formula  symmetry  case  theory  remark  result  experiment
Li3Ba4Co2P6  Cmcm  -  GGA-PBE  -  largest on-site spin moment 1.800 μB  -
Hf5CN4  R-3m  +1.5% strain along the [1-100] axis, no transverse cell relaxation  PET-MAD-S 1.6 (machine-learned potential)  -  E_strained − E_unstrained 3.120 meV per atom; axial stress under uniaxial loading (tensile positive) 5.672 GPa  -
AlSb2AsTe5  P3m1  -  DFT-LDA  doubtful  electronic DOS in a window of about ±0.2 eV centered on the Fermi energy 0.224 states/eV per atom  -
rock-salt HgTe  Fm-3m  -  GGA-PBE  -  electronic DOS in a window of about ±0.2 eV centered on the Fermi energy 0.619 states/eV per atom; average Fermi velocity 7.494 10⁵ m/s; Hill shear modulus 16.40 GPa; Young's modulus (Voigt–Reuss–Hill average) 44.09 GPa; second-order elastic constant C11 75.16 GPa; second-order elastic constant C12 33.14 GPa  HgTe (F-43m): shear modulus 14.6 GPa (290 K, Hill average from single-crystal stiffnesses), Young's modulus 39.4 GPa (290 K, Hill average from single-crystal stiffnesses)
SnNF  F-43m  -  GW (G0W0 from PBE)  -  theoretical lowest direct band-gap energy E_dir 0.818 eV  -
Al2IrRh  P4/mmm  -  MACE-MPA-0 (machine-learned potential)  -  heat of formation -1.03 eV/atom  -
GeSi3C3Sn  P3m1  at 9 GPa  GGA-PBEsol  -  volume 13.2 Å³ per atom  -
Heusler GaMnCo2  Fm-3m  -  GGA-PBEsol  -  heat of formation -0.25 eV/atom  formation enthalpy -120 kJ/mol (powder, 298 K, high-temperature direct synthesis calorimetry)